DFT results

When Mn2Ti4O9F2 (C2/m) is calculated with PBE+U, the a-axis length is 15.15 Å, the b-axis length is 3.644 Å, the c is 10.15 Å and the lattice angle β of the conventional cell is 130.8 deg.
We ran PBE on Lu3Co3Sb4 (I-43d) and found that its a-axis length is 9.381 Å.
When In<sub>2</sub>PAs (P-4m2, No. 115) is calculated with PBEsol, the a-axis length is 4.226 Å, the c is 5.963 Å, the density is 5.233 g/cm^3, the average nearest-neighbor distance is 2.572 Å, the shortest In–X distance (X in the first shell) is 2.558 Å and the distance from In to its farthest first-shell neighbor is 2.614 Å.
We ran PBEsol on cadmoselite (CdSe) and found that its a-axis length is 4.308 Å, its c is 7.031 Å, its density is 5.625 g/cm^3, its average nearest-neighbor distance is 2.636 Å, its shortest Se–X distance (X in the first shell) is 2.636 Å and its distance from Se to its farthest first-shell neighbor is 2.641 Å. In the lab, it shows a = 4.301, c = 7.015 Å (wurtzite, powder, 300 K, x-ray pair distribution function refinement) and a density of 5.66 g/cm³.
When WMoRu6 (P-6m2) is calculated with PBEsol, the a-axis length is 5.439 Å, the c is 4.318 Å, the density is 13.30 g/cm^3, the average nearest-neighbor distance is 2.669 Å, the shortest W–X distance (X in the first shell) is 2.673 Å and the distance from W to its farthest first-shell neighbor is 2.720 Å.
We ran PBEsol on Ti2GaC MAX phase (P63/mmc) and found that its a-axis length is 3.047 Å, its c is 13.31 Å, its density is 5.508 g/cm^3, its average nearest-neighbor distance is 2.273 Å, its shortest Ti–X distance (X in the first shell) is 2.095 Å and its distance from Ti to its farthest first-shell neighbor is 2.095 Å. Experimentally, it has a = 3.063, c = 13.312 Å (single crystal, X-ray diffraction).
When PbFe<sub>4</sub>O<sub>7</sub> (C2/c, No. 15) is calculated with PBE+U, the a-axis length is 13.83 Å, the b-axis length is 9.544 Å, the c is 5.847 Å and the lattice angle β of the conventional cell is 105.3 deg.
When Mn<sub>2</sub>PCl (Cm, No. 8) is calculated with PBE, the a-axis length is 6.818 Å, the b-axis length is 3.506 Å, the c is 6.303 Å, the density is 3.900 g/cm^3, the average nearest-neighbor distance is 2.359 Å and the lattice angle β of the conventional cell is 94.88 deg.
When KNiGaF<sub>6</sub> (Imma, No. 74) is calculated with PBE+U, the a-axis length is 7.189 Å, the b-axis length is 7.374 Å and the c is 10.30 Å.
We ran PBEsol on FePtNi<sub>6</sub> (P4/mmm, No. 123) and found that its a-axis length is 3.550 Å, its c is 7.077 Å, its density is 11.23 g/cm^3, its average nearest-neighbor distance is 2.467 Å, its shortest Ni–X distance (X in the first shell) is 2.452 Å and its distance from Ni to its farthest first-shell neighbor is 2.561 Å.
We ran PBE on BaPbTiSnO6 (F-43m) and found that its a-axis length is 8.149 Å, its density is 7.452 g/cm^3, its average nearest-neighbor distance is 2.175 Å, its shortest O–X distance (X in the first shell) is 1.986 Å and its distance from O to its farthest first-shell neighbor is 2.088 Å.
When a 2D sheet of TiSSe (uniaxially strained in-plane by -2.4%, normal to a shortest lattice vector) is calculated with PBEsol, the a-axis length is 3.420 Å, the b-axis length is 5.774 Å, the average nearest-neighbor distance is 2.427 Å, the z<sub>max</sub> − z<sub>min</sub> of the atomic positions is 3.183 Å, the shortest Ti–X distance (X in the first shell) is 2.382 Å and the distance from Ti to its farthest first-shell neighbor is 2.551 Å.
We ran r²SCAN on NbWTi₂O₈ (Immm) ([100] axis strained uniaxially by +3%) and found that its a-axis length is 6.014 Å, its b-axis length is 6.576 Å, its c is 6.742 Å, its density is 6.233 g/cm^3, its average nearest-neighbor distance is 1.983 Å and its shortest Ti–X distance (X in the first shell) is 1.980 Å.
When Sc2InAlN4 (Pmmm) is calculated with PBEsol, the a-axis length is 3.101 Å, the b-axis length is 4.463 Å, the c is 6.273 Å, the density is 5.503 g/cm^3, the average nearest-neighbor distance is 2.152 Å and the shortest Sc–X distance (X in the first shell) is 2.172 Å.
We ran PBE on SnGeSi (Cm, No. 8) and found that its a-axis length is 13.93 Å, its b-axis length is 4.206 Å, its c is 5.965 Å, its density is 4.611 g/cm^3, its average nearest-neighbor distance is 2.482 Å and its lattice angle β of the conventional cell is 115.2 deg.
When Mn<sub>2</sub>HgF<sub>6</sub> (P4<sub>2</sub>/mnm, No. 136) is calculated with PBE+U, the a-axis length is 5.090 Å and the c is 10.39 Å.